crystal; symmetry; experiment; theory; result
K2PbO3; C2/m; -; r²SCAN; "ρ 5.66 g/cm³; signed distance to the hull of all other phases (positive above) -69 meV atom⁻¹; cohesive energy (E_coh) 3.57 eV/atom"
ThURh6; Fm-3m; -; GGA-PBE; enthalpy of formation -0.7 eV/atom
selenium (Se); C2/m; Se (P21/c): volume = 30.13 Å³/atom (diffraction); GGA-PBE; average volume per atom 33 A^3/atom
GdScSi2; Pmmn; -; GGA-PBE; "largest local moment 7.08 Bohr magnetons; magnetisation μ_0M 0.00 T; abs(P(E_F)) 0.0 %; min(E_non-FM) − E_FM -3 meV per magnetic atom"
KCaBiI6; R3; -; vdW-DF-cx; ρ 4.35 g/cm³
LiAuS; Fddd; -; HSE06+D3; enthalpy of formation -0.8 eV/atom
KHgTaTe4; I222; -; r²SCAN; "ρ 5.59 g/cm³; cohesive energy (E_coh) 3.12 eV/atom"
NaUS2; R-3m; -; GGA-PBE; "largest local moment 2.31 Bohr magnetons; magnetisation μ_0M 0.00 T; abs(P(E_F)) 0.0 %; min(E_non-FM) − E_FM -3 meV per magnetic atom"